GeTi in F-43m by HSE06 → calculated Eg 0.7 eV
Bi2MgO6Ti in R-3, biaxial ε∥ = -3%, (0001) plane by B3LYP → calculated Eg 4.0 eV
Ge2PbS5Si in Cm, lattice fixed to that of PbGe2SiSe5 by PBE → calculated Eg 1.1 eV
AlAs3Ga3P in Cm, biaxial ε∥ = +1.6%, (010) plane by PBEsol+D3 → calculated Eg 0.8 eV
LiCl in P63mc, at 3 GPa by PBE+D3(BJ) → calculated Eg 6.2 eV; vs lab value: LiCl (rock salt, Fm-3m) at ambient pressure: band gap 9.4 eV (mostly low-temperature values)
Al3NiRu2 in Cmmm by r²SCAN → calculated Eg 0.0 eV
Ba3Pb3P4S16 in C2/m by PBE → calculated Eg 1.6 eV
Ge3O8Zr in Pm by PBEsol → calculated Eg 3.0 eV
Zr3Si5C8 in P3m1, +2% uniaxial strain along [0001], other dimensions held by RPBE → calculated Eg 0.8 eV
Al2B2BaO7 in R32, biaxial ε∥ = -1.5%, (0001) plane by HSE06@PBE → calculated Eg 6.4 eV; vs lab value: unstrained Al2B2BaO7 (R32): optical gap 6.19 eV
In2O in Pn-3m, at 2 GPa by HSEsol → calculated Eg 0.0 eV
O9SnSr3Ti2 in P4/mmm by PBE0 → calculated Eg 4.1 eV
wurtzite aluminum antimonide by GW (G₀W₀@PBE) → calculated Eg 1.7 eV; vs lab value: AlSb (zincblende, F-43m): band gap 1.6 eV (0 K)
BaSrF4 in P4/nmm by PBE0 → calculated Eg 9.5 eV
HfO4Sn in P-4m2, under 15 GPa pressure by HSE06 → calculated Eg 3.7 eV
La3NbO7 in Cmcm, biaxial ε∥ = +3%, (001) plane by PBE → calculated Eg 3.0 eV; vs lab value: unstrained La3NbO7 (phase not stated): band gap 3.9 eV (powder)
Br2K5N in P4/mmm, under 2 GPa pressure by PBE → calculated Eg 0.0 eV
O6SnSr2Zr in I4/m, uniaxial strain ∥ [001]: -0.8% by LAK → calculated Eg 5.1 eV
Ge2SnTiO6 in P4/mmm by r²SCAN → calculated Eg 1.8 eV
rock salt scandium nitride by HSEsol → calculated Eg 0.8 eV; vs lab value: band gap 0.9 eV
hexagonal barium chloride by HSE06@PBE → calculated Eg 5.8 eV
Au3RbSe2 in P-3m1, uniaxial strain ∥ [0001]: +0.75% by HSE06@PBE → calculated Eg 2.3 eV
ZrOs2 in P63/mmc, -1.2% biaxial strain in the (0001) plane by PBEsol → calculated Eg 0.0 eV; vs lab value: unstrained ZrOs2 (C14, P63/mmc): band gap 0 eV (a metal, no gap)
SeSn2Te in Pmn2_1, lattice fixed to that of Ge2SeTe by r2SCAN+rVV10 → calculated Eg 0.0 eV
B2Fe2Ga in Cmmm by r²SCAN → calculated Eg 0.0 eV
CoIr7Ti4 in C2/m, under 10 GPa pressure by r²SCAN → calculated Eg 0.0 eV
AuCuSn2 in P-3m1, biaxial ε∥ = +0.8%, (0001) plane by LDA → calculated Eg 0.0 eV
AlGa3O6 in Cm by PBEsol+D3(BJ) → calculated Eg 2.4 eV; vs lab value: Al0.5Ga1.5O3 (alloy, monoclinic beta, C2/m): band gap 5.15 eV (film, XPS energy loss onset)
HfMo2N3 in C2/m by WC → calculated Eg 0.0 eV
PbSb2Si in R3m by HSEsol → calculated Eg 0.0 eV
BiN2Th2 in I4/mmm, under 4 GPa pressure by PBEsol → calculated Eg 0.0 eV
CrMo2N3 in P-3m1, under 1.5 GPa pressure by PBEsol → calculated Eg 0.0 eV